Calculated properties

## GdCoC2 (Cc, no. 9)
PBEsol+SOC results
magnetic moment per atom: 1.7 μB per atom

## SrLa2RuO6 (R-3, no. 148)
HSE06 results
magnetic moment per atom: 0.2 μB per atom

## Nb2CoAl4 (Cm), spins alternating (001) planes
GGA-PBEsol results
magnetic moment per atom: 0.0 μB per atom

## V4CoSe8 (C2/m, no. 12)
r²SCAN results
magnetic moment per atom: 0.5 μB per atom

## Cr4FeAl5 (P4/mmm, no. 123)
PBEsol+SOC results
magnetic moment per atom: 1.1 μB per atom

## Fe2Ir4GaAl (P4/mmm, no. 123)
HSE06 results
magnetic moment per atom: 1.2 μB per atom

## RbCrS2O8 (P-3), +3.6% shear strain between [0001] and [1-100]
HSE06 results
magnetic moment per atom: 0.2 μB per atom
experiment: unstrained RbCrS2O8 (P-3): saturation moment per atom 0.25 μB (powder, 1.8 K, magnetisation against field)

## HfMo2CrN4 (P-6m2, no. 187), P-6m2 site ordering, fraction of unlike pairs = 14%
GGA-PBEsol results
magnetic moment per atom: 0.2 μB per atom

## PbCrF6 (Fm-3m, no. 225)
SCAN+rVV10 results
magnetic moment per atom: 0.2 μB per atom

## Co4Pd3 (C2/m, no. 12), spin-polarized, FM
BEEF-vdW results
magnetic moment per atom: 1.1 μB per atom

## FeCo3Ni3 (P63/m), -3.6% biaxial strain in the (0001) plane
HSE06 results
magnetic moment per atom: 1.5 μB per atom

## Mn2Co3Si (P6_3/mmc, no. 194)
optB88-vdW results
magnetic moment per atom: 1.7 μB per atom

## CoSiPt4 (Cmmm, no. 65)
TM results
magnetic moment per atom: 0.4 μB per atom

## Sc6MnTeSe (P-62m)
HSE06 results
magnetic moment per atom: 0.1 μB per atom

## Fe2Co7Pt3 (Cm), -2% biaxial strain in the (001) plane
r²SCAN results
magnetic moment per atom: 1.6 μB per atom

## MnCdAl2 (I4/mmm, no. 139), fixed MnGaAl2 cell
HSE12s results
magnetic moment per atom: 1.0 μB per atom